Computed values

fluorite-type uranium dinitride by r2SCAN meta-GGA → volume per atom 12.2 Å^3/atom [experimental value: volume 12.40 Å³/atom (diffraction)]
BaNiO₂ (space group Cmcm, #63) by r2SCAN+rVV10 → calculated EP at the smallest direct gap 0.00 eV